Calculated properties

compound, symmetry, system, functional, remark, result, observed
γ-copper monobromide, -, -, DFT (r2SCAN), -, mean atomic volume 22.6 Å^3/atom, volume = 23.09 Å³/atom (diffraction)
SnSb2Te4, -, "sheet, ε_biax = -1.2% in plane", DFT-PBEsol, -, conduction band minimum below the vacuum level 4.24 eV, -
orthorhombic nickel monogermanide, -, ε_biax = +1% in the (001) plane, DFT-PBEsol, -, mean density of states in a window of roughly ±0.2 eV centred on E_F 0.291 states/eV per atom; energy relative to the unstrained structure 1.603 meV atom⁻¹; average in-plane stress (tensile positive) 2.067 GPa, -
BN, P-6m2, -, rev-vdW-DF2, -, unit-cell parameter a 2.511 Å; unit-cell edge length c 6.477 Å; mass per unit volume 2.331 g/cm3; average nearest-neighbor distance ⟨d_NN⟩ 1.449 Å, "a = 2.504, c = 6.674 Å (α-BN, graphite type); BN (cubic, F-43m): density = 3.48 g/cm³ (theoretical full density)"
bcc elemental thallium, -, -, vdW-DF-cx, doubtful, mean density of states in a window of roughly ±0.2 eV centred on E_F 0.433 states/eV per atom, -
In3PAs2, #44, -, GFN1-xTB (tight binding), -, θ_D from the mean sound velocity 196.7 K, -
NbCd, #51, -, SevenNet-l3i5 (machine-learned potential), -, formation energy per atom 0.22 eV/atom, -
NbS2Cl2, C2/m, -2.4% uniaxial strain along [100], MACE-MPA-0+D3(BJ) (machine-learned potential), -, mean atomic volume 21.5 Å^3/atom, unstrained NbS2Cl2 (C2/m): volume = 21.90 Å³/atom (diffraction)